{"compound": "ordered SrZr0.5Ti0.5O3", "space_group": "Pmm2", "method": "rev-vdW-DF2", "calculated minimum direct band gap [eV]": 2.906}
{"compound": "ordered Si0.75Sn0.25", "space_group": "P-4m2", "system": "under biaxial strain of -1.6% in the (001) plane", "method": "GW (G0W0 from PBE)", "calculated minimum direct band gap [eV]": 0.959}
{"compound": "TlLaMoO5", "space_group": "P4/nmm", "system": "at 3 GPa", "method": "HSE06@PBE", "calculated minimum direct band gap [eV]": 4.462}
{"compound": "ordered W0.5Mo0.5SSe", "space_group": "Pm", "system": "uniaxial ε_[100] = +4.5%, ε⊥ = 0", "method": "DFT (PBE)", "calculated minimum direct band gap [eV]": 1.406, "observed": "W0.5Mo0.5SSe (alloy, P63/mmc): optical gap 1.74 eV (nanostructure, UV-Vis absorbance)"}
{"compound": "SrHF", "space_group": "F-43m", "method": "HSE06@PBE", "calculated minimum direct band gap [eV]": 5.960}
{"compound": "RbAlO2", "space_group": "Fd-3m", "system": "under biaxial strain of +1.6% in the (111) plane", "method": "HSE06@PBE", "calculated minimum direct band gap [eV]": 4.895}
{"compound": "ScAlN2", "space_group": "I41/amd", "method": "r2SCAN meta-GGA", "calculated minimum direct band gap [eV]": 1.493}
{"compound": "NbVO5", "space_group": "Cm", "system": "under biaxial strain of -0.8% in the (001) plane", "method": "HSEsol", "calculated minimum direct band gap [eV]": 3.490}
{"compound": "ordered Mg0.5Zn0.5Se", "space_group": "P3m1", "system": "under biaxial strain of +1.6% in the (0001) plane", "method": "vdW-DF-cx", "calculated minimum direct band gap [eV]": 1.581}
{"compound": "Pb2BiNbO6", "space_group": "Pmm2", "system": "at 6 GPa", "method": "DFT (PBEsol)", "calculated minimum direct band gap [eV]": 0.822}
{"compound": "ordered In2S1.5Se1.5", "space_group": "P2/m", "system": "under biaxial strain of -1.5% in the (001) plane", "method": "HSE06+D3(BJ)-ATM", "calculated minimum direct band gap [eV]": 1.037}
{"compound": "SnWO5", "space_group": "I4mm", "system": "at 3 GPa", "method": "r2SCAN meta-GGA", "calculated minimum direct band gap [eV]": 2.968}
{"compound": "ordered Sb2Se1.5Te1.5", "space_group": "Pm", "system": "-1% uniaxial strain parallel to [100]", "method": "PBE+D3(BJ)", "calculated minimum direct band gap [eV]": 0.471}
{"compound": "PbSnF4", "space_group": "C222_1", "system": "starting geometry C2221, variant 1", "method": "r2SCAN+rVV10", "calculated minimum direct band gap [eV]": 3.446, "observed": "PbSnF4 (fluorite, Fm-3m): band gap 3.5 eV (quenched to room temperature)"}
{"compound": "ordered W0.5Mo0.5Te2", "space_group": "P-3m1", "system": "+1.6% biaxial strain in (0001), no Poisson relaxation", "method": "HSE06@PBE", "calculated minimum direct band gap [eV]": 1.319}
{"compound": "SnSe", "system": "sheet", "method": "PBE+D3(BJ)", "calculated minimum direct band gap [eV]": 1.240}
{"compound": "NaBiTi2O6", "space_group": "R3", "method": "r2SCAN0", "calculated minimum direct band gap [eV]": 5.255, "observed": "Na0.5Bi0.5TiO3 (alloy, R3c): optical gap 3.03 eV (ceramic, direct-gap Tauc extrapolation, UV-visible Tauc plot)"}
{"compound": "HfZr2SiO8", "space_group": "I-4", "system": "pressurized to 10 GPa", "method": "DFT (PBE)", "calculated minimum direct band gap [eV]": 4.309}
{"compound": "wurtzite GaP", "method": "DFT (PBEsol)", "calculated minimum direct band gap [eV]": 1.298, "observed": "GaP (P63mc): band gap 2.19 eV (nanostructure, film, 10 K, photoluminescence excitation)"}
{"compound": "InS", "system": "2D sheet, uniaxially strained by +1.2% along a shortest lattice vector", "method": "AM05", "calculated minimum direct band gap [eV]": 1.915}
{"compound": "Sr2SnS4", "space_group": "Ama2", "system": "+2.4% biaxial strain in the (010) plane", "method": "WC", "calculated minimum direct band gap [eV]": 2.287}
{"compound": "hexagonal BN", "system": "+2% uniaxial strain parallel to [11-20]", "method": "non-SCC DFTB+LJ (tight binding)", "calculated minimum direct band gap [eV]": 3.392, "observed": "BN (hexagonal (h-BN), P63/mmc): smallest direct gap 6.45 eV (film, doped, 300 K, photocurrent excitation spectroscopy)"}
{"compound": "ordered MnSe0.75Te0.25", "space_group": "Pmm2", "method": "r2SCANh", "calculated minimum direct band gap [eV]": 1.691, "highest spin moment of any atom [Bohr magnetons]": 4.385}
{"compound": "InGaAlP3", "space_group": "Imm2", "method": "HSE06@PBE", "calculated minimum direct band gap [eV]": 2.150}